First-principles data

crystal	space group	system	functional	remark	atomic volume [Å³/atom]	expt.
ordered Hf0.5Ti0.5O2	I-4m2, No. 119	periodic 1/1 multilayer	PET-OMat-S (machine-learned potential)	-	12.9	-
Ca2CsRbTe6Y2	C2/m, No. 12	periodic 2/2 multilayer	GGA-PBE	-	41.3	-
Ag2InGaSe4	P2221	2 + 2 superlattice	r2SCAN meta-GGA	-	26.5	-
CdHgSTe	P3m1, No. 156	-	PET-OMat-S (machine-learned potential)	-	31.6	-
Bi2Ca	Cmcm, No. 63	-	GGA-PBEsol	-	29.9	volume 30.82 Å³/atom (diffraction)
MnFeNi2	I4/mmm	-	MEAM (force field)	doubtful: it relaxed to a cell whose proportions differ from the given one's by over 8%	11.6	-
ordered Cd0.5Hg0.5S	P3m1, No. 156	periodic 4/4 multilayer	CHGNet 0.3.0 (machine-learned potential)	-	26.6	-
CuAu-ordered InGaSb2	P-4m2	1 + 1 superlattice	r2SCAN meta-GGA	-	32.0	-
hcp Pd	P6_3/mmc, No. 194	-	PET-OMAD-S (machine-learned potential)	-	14.6	Pd (Fm-3m): volume 14.75 Å³/atom (diffraction)
Co2Fe2N	P4/mmm, No. 123	-	SevenNet-0 (machine-learned potential)	-	10.3	-
Bi2Zn	I4/mmm, No. 139	-	r2SCAN meta-GGA	-	27.8	-
CsCl-type BrCs	Pm-3m, No. 221	-	PET-MAD-S 1.6+D3(BJ) (machine-learned potential)	-	39.2	-
cubic BaTiO3	Pm-3m	-	DFT-LDA	-	12.3	volume 12.87 Å³/atom (diffraction)
SrLaPd4Ge4	Pmmn	2 + 2 superlattice	GGA-PBE	-	20.1	-
AlB2N4Sc	P3m1, No. 156	periodic 1/1 multilayer	PET-MAD-S 1.6 (machine-learned potential)	-	9.1	-
BGaO8P2	P-4, No. 81	periodic 1/1 multilayer	SevenNet-0+D3(BJ) (machine-learned potential)	-	12.3	-
CuIr	P4/nmm, No. 129	periodic 2/2 multilayer	PET-OMAD-S (machine-learned potential)	-	12.9	-
ordered ZrS1.5Te0.5	C2, No. 5	-	GGA-PBE	-	34.3	-
BrClN2Th2	P4mm, No. 99	periodic 1/1 multilayer	optB88-vdW	-	20.5	-